First-principles data

We ran r2SCAN on NaLiGa2S4 [I-4, No. 82] and found that its lattice constant a is 5.972 Å, its lattice constant c is 9.709 Å, its density is 2.855 g/cm³ and its mean distance to the nearest neighbour is 2.360 Å.
When ilmenite-type ZnSnO3 [R-3, No. 148] is calculated with r2SCAN, the lowest optical phonon at the zone centre (negative if imaginary) is 118.4 cm⁻¹.
When PbMgSnSe3 [Imm2, No. 44] is calculated with mBEEF, the energy of formation is -0.7 eV per atom.
We ran PBEsol+D3(BJ) on Li2AlGaI8 [C2] (remark: doubtful) and found that its hole mass (harmonic mean over directions) is 1.486 m_e.
When In2SbTe [P4/mmm, No. 123] is calculated with PET-OMAD-S (machine-learned potential), the bulk modulus is 49 GPa.
We ran PBEsol on AuBS2 [P21, No. 4] (in the AgBS2 lattice) and found that its mean distance to the nearest neighbour is 1.958 Å and its mean distance from the Au site to its 5 nearest neighbours is 2.466 Å.
We ran PBEsol on Ta [Im-3m, No. 229] (under biaxial strain of -1% in the (111) plane) and found that its density of states within about 0.2 eV of the Fermi level is 1.329 states/eV per atom, its mean Fermi velocity is 6.060 10⁵ m/s, its Drude plasma energy (mean over directions) is 9.186 eV, its Drude plasma energy (in the basal plane) is 9.182 eV, its Drude plasma energy (along c) is 9.193 eV and its resistivity times mean free path, ρλ (mean over directions) is 4.087 10⁻¹⁶ Ω m². In the lab, unstrained Ta (Im-3m) shows a plasma energy of 7.2 eV (295 K, Drude fit) and a plasma energy of 6.2 eV.
We ran optPBE-vdW on Ag2InAlTe2Se2 [P1, No. 1] and found that its volume is 30 Å³ per atom.
We ran r2SCAN on 2H-AuAlO2 and found that its shear modulus (Hill average) is 78.46 GPa, its Young's modulus (Hill average) is 207.7 GPa, its elastic constant C11 is 331.7 GPa, its elastic constant C12 is 103.6 GPa and its elastic constant C13 is 102.8 GPa.
We ran r2SCAN on In2Al2NAs3 [Cm, No. 8] and found that its lowest optical phonon at the zone centre (negative if imaginary) is 50.39 cm⁻¹.
When SrYAgSe3 [Cmcm, No. 63] is calculated with PBEsol, the static permittivity is 18.
When Cr2WRh9 [P-3m1, No. 164] is calculated with HSE06, the density of states within about 0.4 eV of the Fermi level is 0.639 states/eV per atom, the spin polarisation near the Fermi level is 27.12 % and the largest spin moment on one atom is 3.315 μB.
We ran r2SCAN-L on ScAlSn [Cmcm] and found that its energy of formation is -0.4 eV per atom.
We ran PBEsol on Ag3VTe4 [P-43m, No. 215] (remark: doubtful) and found that its mean electron mass is 2.78 electron masses.
When Sr6TiO8 [Fm-3m, No. 225] is calculated with r2SCAN, the energy of formation is -3.1 eV per atom.
When Fr2Ga2Bi2O [C2/m, No. 12] is calculated with HSE06, the density is 7.148 g/cm³, the mean distance to the nearest neighbour is 2.592 Å, the lattice constant a is 13.20 Å, the lattice constant b is 4.593 Å, the lattice constant c is 9.152 Å and the β of the conventional cell is 121.4 °.